First-principles data

formula  symmetry  system  functional  remark  result  expt.
Mn2Ag4GaSn  R-3m, rhombohedral  -  PBE  -  DOS within ~0.2 eV of EF 0.341 states/eV per atom; near-EF spin polarization -19.08 %; maximum local spin moment 3.925 μB  -
CdSnO2  P4/mmm, tetragonal  -  RPBE  -  DOS within ~0.2 eV of EF 0.119 states/eV per atom  -
orthorhombic lead fluoride  -  -  revPBE  -  calculated bandgap 4.36 eV  PbF2 (Fm-3m): band gap 5.84 eV (298 K, reflectance)
Pb3SnTi2O9  Cmmm, orthorhombic  -  HSE06  -  calculated smallest direct gap 3.624 eV  -
K2Sn2AsSb  P3m1, trigonal  -  PBE  doubtful: the gap is so narrow that the bands may be inverted  directionally averaged hole effective mass (harmonic mean) 0.326 m₀  -
TaNbP2  Imm2  -  LDA  without LO-TO splitting  ω_max(Γ) 411 cm^-1  -
Nb2TiN3  I4/mmm, tetragonal  -  PBEsol  -  DOS within ~0.2 eV of EF 0.458 states/eV per atom; VRH shear modulus G 171.4 GPa; Young's modulus (Voigt–Reuss–Hill average) 437.0 GPa; elastic stiffness coefficient c11 542.4 GPa; elastic stiffness coefficient c12 296.8 GPa; elastic stiffness coefficient c13 127.6 GPa  -
Tl3SbS3  R3m, rhombohedral  -  PBEsol  -  average volume per atom 26.7 Å3/atom  -
Ta2Nb3N5  R-3m  -  PET-MAD-S 1.6 (machine-learned potential)  -  lowest Γ-point phonon frequency excluding acoustic modes (imaginary reported as negative) 70.86 cm^-1  -
LaNdO3  P3m1, trigonal  -  MACE-MPA-0 (machine-learned potential)  -  average volume per atom 16.1 Å3/atom  -
spinel nickel chromite  Fd-3m, cubic  under uniaxial strain of -0.75% in the [001] direction  rigid-ion Morse (force field)  -  total energy per atom referenced to zero strain 0.266 meV/atom; stress along the uniaxial loading direction (positive for tension) -1.060 GPa  -
SrNbRu2Si2  P4mm, tetragonal  cell parameters taken from SrHfRu2Si2  PBE  -  nearest-neighbor distance averaged over all atoms 2.611 Å; Nb-site bond length averaged over the 9 nearest neighbours 2.817 Å  -
Co4GeSi  P-6m2, hexagonal  P = 6 GPa  PBEsol  -  DOS within ~0.2 eV of EF 0.941 states/eV per atom  -
CdZnO2  Cm, monoclinic  (001)-plane biaxial strain: -3%  PBE  -  unit cell dimension a 12.26 Å; b-axis length 3.341 Å; lattice constant c 8.547 Å; D_calc 6.138 g/cc; nearest-neighbor distance averaged over all atoms 2.056 Å; shortest bond length from Cd to its first coordination sphere 2.156 Å  -
cuprous oxide  Pn-3m, cubic  under uniaxial strain of +3% in the [111] direction  GW (G0W0 from PBE)  doubtful: the result may have an error that comes from the set-up or the analysis  calculated bandgap 1.04 eV  unstrained Cu2O (Pn-3m): band gap 2.2 eV (0 K)
CuAu-ordered AlGaAs2  -  (110)-plane biaxial strain: +3%  GFN1-xTB (tight binding)  -  total energy per atom referenced to zero strain 9.554 meV/atom; average of the two in-plane principal stresses (tension taken as positive) 2.097 GPa  -
Si2GeSn  P-4m2  -0.8% uniaxial strain along [110]  GFN1-xTB (tight binding)  -  average volume per atom 24.9 Å3/atom  -
bayerite H3AlO3  P21/c, monoclinic  -  PBE+D3(BJ)  -  calculated smallest direct gap 5.608 eV  -
NbWS3Te  P3m1, trigonal  -  PBE+D3(BJ)  -  average volume per atom 19.2 Å3/atom  -
CSi3  P3m1, trigonal  under uniaxial strain of +0.5% in the [0001] direction  PBE  -  average volume per atom 14.9 Å3/atom  -
SrGa2Sn  P4/mmm, tetragonal  P = 0.5 GPa  r2SCAN  -  average volume per atom 24.3 Å3/atom  -
LaPb3  Pm-3m, cubic  cell parameters taken from LaIn3  CHGNet 0.3.0 (machine-learned potential)  -  incompressibility 82 GPa  -
BiRuO3  R3c, rhombohedral  -  PBEsol  -  unit cell dimension a 5.734 Å; lattice constant c 12.41 Å; D_calc 10.09 g/cc; nearest-neighbor distance averaged over all atoms 2.098 Å; shortest bond length from Bi to its first coordination sphere 2.358 Å; longest Bi bond length in the first coordination shell 2.447 Å  -
MgZn4S5  R3m, rhombohedral  (0001)-plane biaxial strain: -1.5%  PBEsol  -  average volume per atom 19.5 Å3/atom  -
BiSbTe2  P3m1, trigonal  under uniaxial strain of -1.2% in the [1-100] direction  LDA  -  total energy per atom referenced to zero strain 0.664 meV/atom; stress along the uniaxial loading direction (positive for tension) -0.545 GPa  -
Ag2F3  R-3c, rhombohedral  -  PBEsol  -  formation energy per atom -0.97 eV per atom  -
ZrNbCN  R3m, rhombohedral  -  PBE  doubtful: it includes the strain energy of another functional's geometry  formation energy per atom -1.12 eV per atom  -
B2NP  Cm, monoclinic  (001)-plane biaxial strain: -1.5%  PBEsol  -  longest B bond length in the first coordination shell 1.935 Å; (001) out-of-plane strain 0.608 %  -
WMo3S8  Pmm2  +3% biaxial strain in the (010) plane, other dimensions held  PBE+D3(BJ)  -  total energy per atom referenced to zero strain 25.89 meV/atom; average of the two in-plane principal stresses (tension taken as positive) 7.764 GPa  -
Lu2GaAlO6  Cm  -  r²SCAN+rVV10  -  average electron effective mass 0.37 m₀  -
W3MoSe8  Pmm2  +1.6% uniaxial strain along [100]  rev-vdW-DF2  -  calculated smallest direct gap 1.143 eV  -
B1 silver iodide  -  -  LDA  without LO-TO splitting  ω_max(Γ) 76 cm^-1  AgI (P63mc): highest zone-centre phonon 112 cm⁻¹ (nanostructure, Raman scattering)